Calculated properties

Crystal	Symmetry	Method	Result	expt.
B2 CaTl	-	DFT (r2SCAN)	volume 28.7 A^3/atom	volume = 28.47 Å³/atom (diffraction)
IrCuB	Fdd2, no. 43	DFT-PBEsol	ρ(300 K) 50.0 micro-ohm cm	-
PbGa2S4	Cccm, no. 66	DFT (r2SCAN)	computed band gap 2.94 eV	PbGa2S4 (orthorhombic, Fddd): band gap = 2.38 eV
La2ScRu	Pnma, no. 62	DFT-PBEsol	formation energy from the elements -0.19 eV per atom	-